[DFT (r2SCAN)] Mo1 Ni1 O6 Zn2 [R3]: magnetic moment = 0.00 μB per atom
[DFT-LDA] Cs1 I2 K1 [R-3m], external pressure of 2 GPa: computed smallest direct gap = 3.894 eV
[DFT (PBEsol)] B2 BePd [Pm-3m]: density = 8.694 g/cm³, mean distance to the nearest neighbour = 2.428 Å, lattice constant a = 2.804 Å, mean distance from the Pd site to its 8 nearest neighbours = 2.428 Å; vs observed: density = 8.54 g/cm³ (X-ray density), a = 2.819 Å (cubic)
[DFT (PBE)] YTiO3 [R-3c]: formation energy = -3.13 eV per atom
[PET-OMat-S (machine-learned potential)] Cd1 Te2 Zn1 [R3m], external pressure of 2 GPa: lowest optical phonon at the zone centre (negative if imaginary) = 28.40 cm⁻¹
[DFT-LDA] Co1 Fe1 Li2 O4 [C2/m]: largest spin moment on one atom = 0.948 μB
[vdW-DF-cx] Al1 Ga1 N1 P1 [P3m1]: formation energy = -0.49 eV per atom
[DFT (r2SCAN)] mullite-type Bi2Al4O9, +2% strain applied along the [010] axis: electron effective mass = 0.58 electron masses
[DFT (PBEsol)] Cd3 Se2 Te1 [I4/mmm]: computed band gap = 0.00 eV
[WC] rutile-type vanadium(II) fluoride: volume = 12.1 Å³ per atom; vs observed: volume = 12.44 Å³/atom (diffraction)
[DFT (PBEsol)] Mg1 O5 Sn2 [Cmcm], external pressure of 5 GPa: computed band gap = 2.08 eV
[GFN1-xTB (tight binding)] SiGe [R-3m], +2% uniaxial strain along [11-20]: computed band gap = 0.00 eV; vs observed: Si0.5Ge0.5 (alloy, amorphous): optical gap = 1.43 eV (film, hydrogenated a-Si,Ge:H, about 50 at.% Ge, magnetron sputtered, Tauc plot)
[DFT (r2SCAN)] Al4 Mg3 N8 Zn3 [C2], +1.5% strain applied along the [010] axis (remark: doubtful): hole mass (harmonic mean over directions) = 1.180 m_e
[r2SCAN+rVV10] Cr1 Hf4 N6 Nb1 [P-3m1], +2.4% strain applied along the [0001] axis: computed band gap = 0.00 eV
[PET-OMAD-S+D3(BJ) (machine-learned potential)] MgCd5Te6 [P3m1]: volume = 32.8 Å³ per atom
[DFT (r2SCAN)] YCl3 (yttrium chloride) [P6_3/m], external pressure of 3 GPa: electron effective mass = 0.99 electron masses
[GW (G0W0@PBEsol)] Hf1 O4 Sn1 [Cmmm], -2.4% strain applied along the [100] axis: computed smallest direct gap = 4.195 eV
[HSE06@PBE] Ga2 In2 S1 Se3 [P3m1], -1.2% isotropic strain within the (0001) plane: computed smallest direct gap = 1.494 eV
[MACE-MPA-0 (machine-learned potential)] C2 Nb1 Si1 [P6_3mc]: volume = 12.6 Å³ per atom
[WC] Al7 As2 P3 Sb2 [R3m], -1.5% isotropic strain within the (0001) plane: energy relative to the unstrained cell = 5.242 meV/atom, mean in-plane stress, positive in tension = -2.383 GPa
[DFT (PBE)] Pb2WO5 [C2/m]: formation energy = -1.79 eV per atom
[DFT (PBEsol)] Cd1 Mg1 S4 Zn2 [P3m1], +1% isotropic strain within the (0001) plane: energy relative to the unstrained cell = 1.291 meV/atom, mean in-plane stress, positive in tension = 1.111 GPa
[DFT-LDA] Cu1 Fe1 Se1 Te1 [Pmm2], under biaxial strain of +1.6% in the (001) plane, other dimensions fixed: magnetic moment = 0.00 μB per atom
[HSE06@PBE] Sr2PbMgNb2O9 [P-3m1], at 15 GPa: computed band gap = 4.63 eV